| crystal | symmetry | case | experiment | theory | theoretical band gap [eV] |
|---|---|---|---|---|---|
| TiIrAu | - | (100) film, about 13 Å thick (on the ordered crystal's own axes), with Pt for the outermost Au | - | PBEsol | 0.00 |
| Ga2IrLaPd(100) surface | P4/nmm | 6.4 Å film | - | PBEsol | 0.00 |
| AgAlCo2(11-20) surface | P-6m2 | 8.0 Å film | - | HISS | 0.00 |
| CsSrCl3 | P4/mbm | - | - | HSE06 | 6.48 |
| TiCoNi4Al4 | Cm | (010) surface, 4.1 Å film | - | r²SCAN+rVV10 | 0.00 |
| CdK2SiTe4(100) surface | I-42m | 12.7 Å film | - | HSE06 | 2.16 |
| double perovskite CoMnO6Y2 | - | - | - | HSE06 | 2.63 |
| S2Se3SiY6 | C2/m | - | - | N12 | 0.00 |
| Al2CuSc3 | - | thin (101)-oriented layer, about 12 Å thick ({310} on the underlying cubic axes) | - | r2SCAN | 0.00 |
| Ca5N2SSe | Cm | - | - | HSE06 | 2.22 |
| thallium monochloride(001) surface | Fm-3m | 9.5 Å film | bulk TlCl (Pm-3m): band gap 3.2 eV (single crystal, luminescence excitation spectra) | HSE06 | 3.71 |
| ordered CdSe0.5Te0.5 | Pmc2_1 | - | - | HSE06 | 1.39 |